Calculated properties

Within HISS, Bi3SbTe6 (Cm) (remark: doubtful: it includes the strain energy of another functional's geometry) is found to have an E_mix (ref. Bi2Te3 and Sb2Te3, both R3m) of 0.273 meV per atom.
TiZr3O8 (P-43m) (-1.6% biaxial strain in the (001) plane) was studied in DFT (r2SCAN), where its static dielectric constant κ equals 29.
Zr6C5 (C2/m) was studied in PET-OMAD-S (machine-learned potential) (remark: without LO-TO splitting), where its top zone-centre optical mode equals 634 cm⁻¹.
Within rVV10, MgGeS2 (P6_3mc) is found to have an E_form of -0.9 eV atom⁻¹.
CuAgBa2Sb2 (P-6m2) (on the lattice of Ba2AgCuAs2) was studied in rev-vdW-DF2 (remark: without LO-TO splitting), where its top zone-centre optical mode equals 218 cm⁻¹.
Within HSEsol, Zr4CN (Cmmm) (-1% biaxial strain in the (010) plane) is found to have an atomic volume of 16 Å³ per atom.
NiCu2Y6Mg3 (Cmmm) (+1% biaxial strain in the (010) plane, other dimensions held) was studied in DFT (PBEsol), where its lowest Γ-point phonon frequency excluding acoustic modes (imaginary reported as negative) equals 58.76 cm⁻¹.
Within DFT-LDA, B31 nickel monosilicide (+1% biaxial strain in the (100) plane) is found to have a strain energy per atom of 2.238 meV per atom and an average in-plane stress (σxx + σyy)/2 (tensile > 0) of 2.989 GPa.
Within DFT (r2SCAN), Cu4Si (I4/m) (+0.75% uniaxial strain along [001]) is found to have an atomic volume of 12 Å³ per atom.
Within GW (G0W0 from HSE06), NaGeSb (P6_3mc) (+2% biaxial strain in the (0001) plane, other dimensions held) is found to have a calculated direct band gap of 0.669 eV.
La6N4TeS (C2/m) was studied in DFT (r2SCAN), where its lowest Γ-point phonon frequency excluding acoustic modes (imaginary reported as negative) equals 65.33 cm⁻¹.
Within PET-OMat-S (machine-learned potential), lithium zinc nitride (R3m) is found to have an E_form of -0.2 eV atom⁻¹. As measured, LiZnN (F-43m) has a formation enthalpy of -137 kJ/mol, or -0.475 eV/atom (powder, high-temperature oxide melt drop solution calorimetry).
Within MACE-MPA-0 (machine-learned potential), Ga2CuAgO4 (P-6m2) is found to have a G_VRH of 52.51 GPa, an aggregate Young's modulus Y (VRH) of 139.3 GPa, an elastic stiffness c11 of 203.9 GPa, an elastic stiffness c12 of 75.03 GPa, an elastic stiffness c13 of 74.78 GPa and an elastic stiffness c33 of 394.7 GPa.
K3RbGe2As4 (Cm) (+2% uniaxial strain along [100]) was studied in DFT (PBEsol) (remark: without LO-TO splitting), where its top zone-centre optical mode equals 268 cm⁻¹.
Mg2CdZnSe4 (P-4m2) (-2% biaxial strain in the (110) plane) was studied in DFT (PBEsol), where its lowest Γ-point phonon frequency excluding acoustic modes (imaginary reported as negative) equals 38.55 cm⁻¹, its average high-frequency dielectric constant equals 5.981 and its long-wavelength refractive index n∞ averaged over polarisation directions equals 2.446.
Within DFT (r2SCAN), AlGaHgTeS2Se (P1) is found to have an average high-frequency dielectric constant of 6.881 and a long-wavelength refractive index n∞ averaged over polarisation directions of 2.623.